monoclinic Ir2GeSi (P2_1, #4), under biaxial strain of +1.5% in the (001) plane by GGA-PBE => cell length a 4.918 Å, cell length b 4.910 Å, unit cell dimension c 4.773 Å, mass per unit volume 13.98 g/cm³, nearest-neighbor distance averaged over all atoms 2.511 Å, minimum first-shell coordination distance d_min of Ge 2.498 Å
LaYO3 (P3m1), -1.5% uniaxial strain along [1-100] by GGA-PBE => cell length a 3.786 Å, unit cell dimension c 6.067 Å, mass per unit volume 5.999 g/cm³, nearest-neighbor distance averaged over all atoms 2.326 Å, minimum first-shell coordination distance d_min of Y 2.233 Å, longest Y bond length in the first coordination shell 2.248 Å
HfTiSe2Te2, ultrathin sheet by GGA-PBE => cell length a 3.762 Å, cell length b 6.536 Å, nearest-neighbor distance averaged over all atoms 2.670 Å, out-of-plane distance between the outermost atoms 3.355 Å, minimum first-shell coordination distance d_min of Se 2.575 Å, longest Se bond length in the first coordination shell 2.645 Å
cubic Ba2NiNbO6 (Fm-3m, #225) by PBE+U => cell length a 8.190 Å
monoclinic CsCuMnF6 (C2/c, #15) by PBE+U => cell length a 10.34 Å, cell length b 10.79 Å, unit cell dimension c 7.189 Å, angle between the a and c axes of the conventional cell 132.1 °
NaCl-type rubidium bromide, at p = 1 GPa by r²SCAN => cell length a 6.788 Å, mass per unit volume 3.512 g/cm³, nearest-neighbor distance averaged over all atoms 3.394 Å, minimum first-shell coordination distance d_min of Br 3.394 Å, longest Br bond length in the first coordination shell 3.394 Å, relative volume variation -5.883 % [lab value: RbBr (Fm-3m) at ambient pressure: a = 6.89 Å (298 K); RbBr (face-centred cubic, Fm-3m) at ambient pressure: density = 3.35 g/cm³]
tetragonal Ca3CdO4 (P4/mmm, #123) by GGA-PBEsol => cell length a 3.361 Å, unit cell dimension c 9.454 Å, mass per unit volume 4.612 g/cm³, nearest-neighbor distance averaged over all atoms 2.348 Å
hexagonal Nd3FeCrSe7 (P6_3, #173) by GGA-PBE => cell length a 10.31 Å, unit cell dimension c 6.453 Å
orthorhombic Ta2WMo2 (Fmmm, #69), under uniaxial strain of -1.6% in the [001] direction by GGA-PBEsol => cell length a 3.197 Å, cell length b 4.589 Å, unit cell dimension c 22.01 Å, mass per unit volume 15.17 g/cm³, nearest-neighbor distance averaged over all atoms 2.700 Å, minimum first-shell coordination distance d_min of Mo 2.646 Å
orthorhombic Ni2InBi (Pmn2_1, #31), under biaxial strain of +1.5% in the (010) plane by GGA-PBE => cell length a 4.139 Å, cell length b 6.403 Å, unit cell dimension c 5.436 Å, mass per unit volume 10.17 g/cm³, nearest-neighbor distance averaged over all atoms 2.663 Å, minimum first-shell coordination distance d_min of In 2.647 Å
AlN (aluminum nitride), under biaxial strain of +1% in the (0001) plane by r²SCAN => cell length a 3.138 Å, unit cell dimension c 4.951 Å, mass per unit volume 3.225 g/cm³, nearest-neighbor distance averaged over all atoms 1.900 Å, minimum first-shell coordination distance d_min of N 1.900 Å, longest N bond length in the first coordination shell 1.903 Å [lab value: unstrained AlN (wurtzite, P63mc): a = 3.11, c = 4.98 Å (300 K), density = 3.3 g/cm³ (298 K)]
rhombohedral Li2TiWO6 (R3, #146) by GGA-PBE => cell length a 5.100 Å, unit cell dimension c 13.69 Å, mass per unit volume 5.519 g/cm³, nearest-neighbor distance averaged over all atoms 1.883 Å